Computed values

With r2SCAN meta-GGA, we obtain for Y16CdSi11 in P-4 a volume of 25 A^3/atom.

With r2SCAN+rVV10, we obtain for Li2MgC3 in P-4n2 a formation energy per atom of 0.0 eV atom⁻¹.

Calculations on the (010) NbMoN3 surface in Cmcm with r2SCAN meta-GGA yield a surface energy γ of 1.6 J/m^2.

Calculations on the (001) orthorhombic perovskite PbZrO3 surface in Pbam with r2SCAN meta-GGA yield an ionization energy of 5.5 eV.

With r2SCAN meta-GGA, we obtain for Ac6TaO12 in R-3 an average surface energy of the equilibrium crystal shape of 0.60 J/m^2, a fractional area of the dominant set of symmetry-equivalent faces on the Wulff polyhedron of 80 %, a flatness of the crystal's equilibrium form of 1, an equilibrium crystal shape (ECS) elongation of 1.15, a Wulff shape sphericity Ψ of 0.84 and a formation energy of a 5 nm nanoparticle of -3.366 eV atom⁻¹.

Calculations on Ag in P4_132 with r2SCAN+rVV10 yield a volume of 17 A^3/atom. Experiment gives Ag (Fm-3m) a volume of 17.05 Å³/atom (293 K, diffraction).

Calculations on Nd2Bi2Ti3O12 in Aea2 with HSE06 hybrid DFT (remark: 4f levels left out) yield a theoretical energy band gap of 3.7 eV. When Nd2Bi2Ti3O12 (phase not stated) is measured, the optical gap is 4.13 eV (film).

With r2SCAN+rVV10, we obtain for Ge2ON2 in Cmc2_1 a bulk modulus K of 80 GPa.

With r2SCAN meta-GGA, we obtain for CmHf16V(CN2)9N18 in P3 a theoretical energy band gap of 1.9 eV.

Calculations on Ta5C3N in Cm with r2SCAN meta-GGA yield a theoretical energy band gap of 0.0 eV.

With the study of a defect (r2SCAN+rVV10, against HSE06's band edges, with one trapped carrier's self-interaction removed), we obtain for a Be-on-Al substitution (Be_Al) in AgAlSeS in Pna2_1 a ΔEf of the defect at midgap under optimal growth conditions for its formation of 0.41 eV.

Calculations on CeSmN2 in I41/amd with r2SCAN meta-GGA yield a shear modulus of 95 GPa and a Young's modulus of 233 GPa.

With HSE06 hybrid DFT, we obtain for MgCO3 in Pnma a theoretical Eg^dir of 6.76 eV.

Calculations on AgMg23W7ReO48 in P1 with r2SCANh yield a formation energy per atom of -2.6 eV atom⁻¹.

Calculations on Ta5Hg in C2/m with r2SCAN meta-GGA yield a theoretical density of 16.49 g cm⁻³, an energy above the lowest-energy combination of other phases of 75 meV atom⁻¹, a cohesive energy (E_coh) of 6.64 eV atom⁻¹ and a density of states at the Fermi level of 1.04 per eV per atom.

With r2SCAN+rVV10, we obtain for Pt8GaAs in P4/m a volume of 15 A^3/atom.